When Ba₃Ho₂P₄S₁₆ (Pbcn, no. 60) (structure from r2SCAN relaxation) is calculated with CAM-B3LYP (remark: 4f levels left out), the theoretical minimum vertical gap between the valence and conduction bands is 6.35 eV.
When alpha-bismuth tantalate (structure from r2SCAN relaxation) is calculated with G₀W₀@r2SCAN, plus r2SCAN's shift by spin-orbit coupling, the theoretical minimum vertical gap between the valence and conduction bands is 4.37 eV. When BiTaO4 (P-1) is measured, the band gap is 2.77 eV (powder, UV-visible diffuse reflectance).
We ran r2SCANh on EuGeK₂Se₅ (P2₁/c, no. 14) and found that its mean atomic volume is 29 Å^3/atom. Measurements on it find a volume of 29.22 Å³/atom (167 K, diffraction).
We ran HSEsol on orthorhombic lead(II) chloride and found that its mean atomic volume is 26 Å^3/atom. In the lab, it shows a volume of 25.91 Å³/atom (diffraction).
We ran AM05 on rock-salt CaO (Fm-3m) and found that its lattice parameter a is 4.778 angstrom. Measurements on it find a = 4.81 Å (face-centred cubic).
When Eu2ZnGe2OS6 (P-421m) is calculated with r2SCAN, the formation energy per atom is -1.4 eV atom⁻¹.
We ran r2SCANh on Ba₂O₁₈Te₃V₄ (C2/c, no. 15) and found that its mean atomic volume is 15 Å^3/atom. Measurements on it find a volume of 15.09 Å³/atom (293 K, diffraction).
When GeIn₂Li₂Se₆ (Cc, no. 9) is calculated with r2SCAN, the mean atomic volume is 26 Å^3/atom. In the lab, it shows a volume of 25.68 Å³/atom (296 K, diffraction).
When Si-wadeite (potassium tetrasilicate) is calculated with r2SCAN+D4, the lattice parameter a is 6.591 angstrom and the lattice constant c is 9.518 angstrom. Measurements on it find a = 6.612, c = 9.51 Å (diffraction).
We ran r2SCAN0 on skutterudite CoAs3 (Im-3) and found that its second-order elastic constant C33 is 293 GPa, its second-order elastic constant C44 is 99.7 GPa and its second-order elastic constant C66 is 99.7 GPa.
When Gd4GaSbS9 (Aea2) is calculated with LAK, the lattice parameter a is 13.758 angstrom, the unit cell dimension b is 14.219 angstrom and the lattice constant c is 14.431 angstrom. Experiment gives it a = 13.573, b = 13.896, c = 14.098 Å (293 K, diffraction, on the paper's own axes).
When Ba₃O₁₃V₄ (C2/c, no. 15) is calculated with PBE+U (remark: it relaxed far from the starting structure; of the electrons alone, at long wavelengths), the refraction index is 1.85 and the birefringence δ is 0.0516.
When zircon-type lutetium phosphate (I4₁/amd, no. 141) is calculated with r2SCAN0, the lattice parameter a is 6.775 angstrom and the lattice constant c is 5.932 angstrom. In experiments on LuPO4 (I41/amd), a = 6.783, c = 5.947 Å (diffraction).
We ran BEEF-vdW on C₂CeNi (Amm2, no. 38) (remark: in its own antiferromagnetic order) and found that its net spin moment is 0.0 Bohr magnetons per atom.
We ran LAK on gamma-germanium nitride (Fd-3m, no. 227) and found that its K0 is 233 GPa. Experimentally, Ge3N4 (Fd-3m) has a bulk modulus of 322 GPa (laser ultrasonics).
When triclinic copper tungstate is calculated with LDA, the lattice parameter a is 4.583 angstrom, the unit cell dimension b is 4.828 angstrom, the lattice constant c is 5.768 angstrom, the angle between the b and c axes is 87.55 degrees, the β is 83.59 degrees and the unit cell angle ∠(a, b) is 87.69 degrees. In experiments on it, a = 4.709, b = 5.845, c = 4.884 Å (triclinic cuproscheelite, powder x-ray diffraction, on the paper's own axes).